Calculated properties

| crystal | space group | method | volume [Å³/atom] | measured |
|---|---|---|---|---|
| Pd₂La₂Ge | P4/mbm | r²SCAN | 23.5 | - |
| Rh₃Ti₂Y | P4/mmm | SevenNet-0 (machine-learned potential) | 16.9 | - |
| Al₂SrBa₂As₄ | C2/m | PET-OMat-S (machine-learned potential) | 28.9 | - |
| Nb₈Ge | Fmmm | r²SCAN | 17.7 | - |
| disodium oxide | P4₂/mnm | r²SCAN | 16.3 | Na2O (Fm-3m): volume = 14.25 Å³/atom (diffraction) |
| Al₂CaSe₂Te₂ | Cccm | HSE | 28.9 | - |
| CoMn₃ | I4/mmm | MEAM (force field) | 11.9 | - |
| Hf2PdNi3Al2 | P3m1 | r²SCAN+rVV10 | 14.8 | - |
| Sn₂InY₂ | P4/mbm | r²SCAN | 27.0 | - |
| AlB2-type tungsten diboride | P6/mmm | GGA-PBEsol | 8.7 | volume = 8.03 Å³/atom (diffraction) |
| ZrSnTe10 | Amm2 | r²SCAN+rVV10 | 34.9 | - |
| BiSn₄In₄Sb₃ | P4̄3m | PET-OMat-S (machine-learned potential) | 34.1 | - |
| Y3Pd | Pnma | MACE-MPA-0 (machine-learned potential) | 28.1 | - |
| Bi₂Mg | C2/m | LDA | 27.8 | - |
| Bi₄Sc₂Ba₃ | C2/m | HSE | 39.5 | - |
| HgCdZnMgTe₄ | I4̄ | HSE | 33.2 | - |